formula	symmetry	method	volume per atom [Å³/atom]	expt.
CaSnTe<sub>2</sub>	R-3m, no. 166	r2SCAN	32.9	-
Zr<sub>2</sub>Ti<sub>2</sub>Mo	R-3m, no. 166	r2SCAN	19.2	-
CsIO<sub>3</sub>	Pmn2<sub>1</sub>, no. 31	r2SCAN	20.6	CsIO3 (R3m): volume = 20.37 Å³/atom (296 K, diffraction)
BaMg3BiSb2Te	P-3m1	optB86b-vdW	33.2	-
Li<sub>5</sub>Cu<sub>2</sub>Ge<sub>2</sub>	P-3m1, no. 164	r2SCAN	13.8	-
SrCa3BiTe3	Pm-3m	r2SCAN	34.4	-
HfB<sub>2</sub>O<sub>5</sub>	I4<sub>1</sub>/amd, no. 141	r2SCAN	10.9	-
Ac<sub>8</sub>Sn<sub>4</sub>O<sub>3</sub>	P4mm, no. 99	r2SCAN+rVV10	31.3	-
MgCoRhS<sub>4</sub>	Imma, no. 74	r2SCAN	17.5	-
AlGeSe	R-3m, no. 166	r2SCAN+rVV10	24.1	-
BeSiO<sub>3</sub>	Cc, no. 9	r2SCAN	10.5	-
Ta9C5	R-3m	PBEsol	13.2	-